{"compound": "MgCdF₄", "space_group": "Cmmm", "system": "(010)-plane biaxial strain: +3%", "method": "PET-OMAD-S (machine-learned potential)", "lowest optical phonon at the zone centre (negative if imaginary) [cm⁻¹]": 80.95}
{"compound": "TaNbP₂", "space_group": "Pc", "method": "SevenNet-l3i5 (machine-learned potential)", "volume [Å³ per atom]": 16.0}
{"compound": "InS (indium monosulfide)", "system": "2D form, under an in-plane biaxial strain of -0.75%", "method": "MS2", "ionization potential [eV]": 6.64}
{"compound": "trigonal tellurium", "space_group": "P3₁21", "method": "PBE", "remark": "without LO-TO splitting", "top optical phonon [cm⁻¹]": 130, "measured": "highest zone-centre phonon 142 cm⁻¹ (Raman)"}
{"compound": "HgFeF₄", "space_group": "I4/mcm", "method": "PBE+U", "lattice constant a [Å]": 5.470, "lattice constant c [Å]": 11.04}
{"compound": "CaZrPd₂Pb", "space_group": "Cmmm", "method": "revPBE", "density of states within about 0.2 eV of the Fermi level [states/eV per atom]": 0.511}
{"compound": "AuBiCl₄", "space_group": "Cmmm", "system": "under 1.5 GPa", "method": "PBE+D3(BJ)", "longest distance from Au to its first shell of neighbours [Å]": 2.609, "change in volume [%]": -5.059}
{"compound": "Al₃As₂Sb", "space_group": "P3m1", "method": "PBE", "bulk modulus [GPa]": 60}
{"compound": "GeSi₃O₈", "space_group": "C2", "system": "-1.2% axial strain in the [010] direction", "method": "rigid-ion Morse (force field)", "energy relative to the unstrained cell [meV/atom]": 0.248, "uniaxial stress, positive in tension [GPa]": -0.484}
{"compound": "CoAg2Cu", "space_group": "P-6m2", "system": "+0.5% biaxial strain in the (0001) plane", "method": "PET-OMat-S (machine-learned potential)", "energy relative to the unstrained cell [meV/atom]": 0.475, "mean in-plane stress, positive in tension [GPa]": 1.015}
{"compound": "InAl₂P₂As", "space_group": "I-4m2", "system": "cell parameters taken from InGa₂P₂As", "method": "PBE", "computed band gap [eV]": 1.52}
{"compound": "GaInO₃", "space_group": "C2/m", "method": "PBEsol", "mean distance from the In site to its 4 nearest neighbours [Å]": 2.106}
{"compound": "In₄TeSeS₂", "space_group": "P3m1", "method": "PET-OMat-S+D3(BJ) (machine-learned potential)", "energy of formation [eV per atom]": -0.47}
{"compound": "Pd₂As", "space_group": "Cmc2₁", "system": "biaxially strained by +1.5% in the (001) plane, cell otherwise fixed", "method": "SevenNet-0 (machine-learned potential)", "energy relative to the unstrained cell [meV/atom]": 4.135, "mean in-plane stress, positive in tension [GPa]": 2.242}
{"compound": "Ga₄As₃N", "space_group": "P-43m", "method": "optB86b-vdW", "volume [Å³ per atom]": 19.8}
{"compound": "Sn₂Si₃CGe₄", "space_group": "R3m", "system": "under 2 GPa", "method": "vdW-DF", "volume [Å³ per atom]": 23.4}